Computed values

Calculations on MgO (Fm-3m) (+3% shear strain between [110] and [001]) with PBE0@PBE yield a calculated lowest direct band-gap energy E$_{dir}$ of 7.031 eV. When unstrained MgO (Fm-3m) is measured, the band gap is 7.8 eV.

Calculations on cubic antiperovskite Sr$_3$NBi with HSE06@PBE yield a calculated lowest direct band-gap energy E$_{dir}$ of 1.129 eV. Experiment gives it a band gap of 0.89 eV (powder, diffuse reflectance).